Simulation summary

r2SCAN+rVV10 gives IrTe2 (P-3m1) a width of the hyperbolic range of photon energy of 0.00 eV, a chroma C* of 6, a lightness L* of 72, a redness a* of 1, a yellowness b* of -6 and a least plasma energy over polarisations of 3.98 eV.
r2SCAN+rVV10 predicts that Pb3InS3Br (P3m1, #156) has a density of 6.68 g/cm³, an energy above competing phases of 50 meV/atom and a cohesive energy of 3.49 eV/atom.
r2SCAN+rVV10 predicts that ikunolite (Bi4S3) has a magnetic moment of 0.00 μB per atom.
an optimally tuned hybrid with spin-orbit coupling gives barium zirconium oxide (BaZrO3) (Imma, #74) a theoretical band gap of 5.24 eV. When BaZrO3 (cubic perovskite, Pm-3m) is measured, the band gap is 4.76 eV (UV-visible transmittance).
r2SCAN meta-GGA gives Li2SeO4·H2O (P21) a largest coupling of a shear thickness vibration of 8.2 %.
HSE06 hybrid DFT gives strontium silicofluoride (SrSiF6) (R-3m, #166) a theoretical band gap of 10.07 eV.
r2SCAN+rVV10 gives Lu3ScS2Br4 (P3m1) a share of sunlight that a flat surface absorbs of 50 %, a plasmonic quality −ε1/ε2 at 633 nm of 0.00 and a reflectance at 633 nm of 47 %.
r2SCAN meta-GGA predicts that CaVB4 (P6/mmm) has a phonon-limited resistivity at 300 K along the best direction in r2SCAN of 17.48 μΩ cm, a ratio of the highest to the lowest resistivity by direction in r2SCAN of 2.59, a phonon-limited resistivity at 77 K by Ziman's formula in r2SCAN of 1.03 μΩ cm, a rise of the phonon-limited resistivity with temperature at 300 K in r2SCAN of 0.499 % per K, a Drude lifetime of the electrons at 300 K in r2SCAN of 12.9 fs and a plasma energy in r2SCAN of 4.15 eV.
r2SCAN+rVV10 gives LiTlTe (F-43m) (remark: without LO-TO splitting) a highest zone-center phonon of 229 cm⁻¹.
r2SCAN+rVV10 predicts that caesium lithium molybdate (CsLiMoO4) (R3, #146) has a theoretical least direct gap of 5.08 eV. In the lab, CsLiMoO4 (F-43m) shows an optical gap of 4.2 eV (single crystal, optical absorption edge).
r2SCAN meta-GGA predicts that Zr3Pb (Pm-3n) has a density of 8.70 g/cm³, an energy above competing phases of 10 meV/atom, a cohesive energy of 5.21 eV/atom and a states at Fermi level of 0.96 per eV per atom.
r2SCAN meta-GGA predicts that Ti2SnC MAX phase (P63/mmc) has a magnetic moment of 0.00 μB per atom.